First-principles data

We ran PBEsol on MgSnPAs in I2₁2₁2₁ (remark: without LO-TO splitting) and found that its highest zone-center phonon frequency is 337 cm-1. When Sr₂Pb in Fm3̄m is calculated with LDA (remark: without LO-TO splitting), the highest zone-center phonon frequency is 112 cm-1. We ran PET-OMat-S (machine-learned potential) on 9R-barium ruthenate (remark: without LO-TO splitting) and found that its highest zone-center phonon frequency is 587 cm-1. Experiment gives it a highest zone-centre phonon of 625 cm⁻¹ (9-layer polytype, single crystal, 300 K, Raman scattering). We ran r2SCAN on ZnMoN2 in P63mc (+2% biaxial strain in the (10-10) plane) (remark: without LO-TO splitting) and found that its highest zone-center phonon frequency is 814 cm-1. When Ag₂HgSnSTe₃ in Cm (pressurized to 4 GPa) is calculated with PBEsol (remark: without LO-TO splitting), the highest zone-center phonon frequency is 325 cm-1. We ran PBEsol on ScLiO2 in R-3m (remark: without LO-TO splitting) and found that its highest zone-center phonon frequency is 811 cm-1. When ZrAgGa₂ in P4/mmm is calculated with MACE-MPA-0 (machine-learned potential) (remark: without LO-TO splitting), the highest zone-center phonon frequency is 180 cm-1. We ran MACE-MPA-0 (machine-learned potential) on Pb₃Sn₃SeS₅ in Cm (+0.75% biaxial strain parallel to (100)) (remark: without LO-TO splitting) and found that its highest zone-center phonon frequency is 224 cm-1. When ScNb₂Si in P4/mmm (lattice fixed to that of ScNb₂Al) is calculated with HISS (remark: without LO-TO splitting), the highest zone-center phonon frequency is 321 cm-1. We ran PET-OMat-S+D3(BJ) (machine-learned potential) on ordered AlSI₀.₅Br₀.₅ in Cm (+3.6% shear, axes [010] and [100]) (remark: without LO-TO splitting) and found that its highest zone-center phonon frequency is 481 cm-1. We ran PET-OMat-S+D3(BJ) (machine-learned potential) on Ca5Se4Te in I4/m (remark: without LO-TO splitting) and found that its highest zone-center phonon frequency is 242 cm-1. We ran HSE06+D3(BJ) on CGa4Cl6O in R3m (remark: without LO-TO splitting) and found that its highest zone-center phonon frequency is 2274 cm-1. We ran r2SCAN on LaO₂ in C2/m (remark: without LO-TO splitting) and found that its highest zone-center phonon frequency is 869 cm-1. We ran r2SCAN on WAu in Cmme (remark: without LO-TO splitting) and found that its highest zone-center phonon frequency is 183 cm-1. We ran r2SCAN on CaGa₂TiO₆ in R3 (remark: without LO-TO splitting) and found that its highest zone-center phonon frequency is 707 cm-1. When ZrMoNbN3 in P3m1 is calculated with MACE-MPA-0 (machine-learned potential) (remark: without LO-TO splitting), the highest zone-center phonon frequency is 492 cm-1.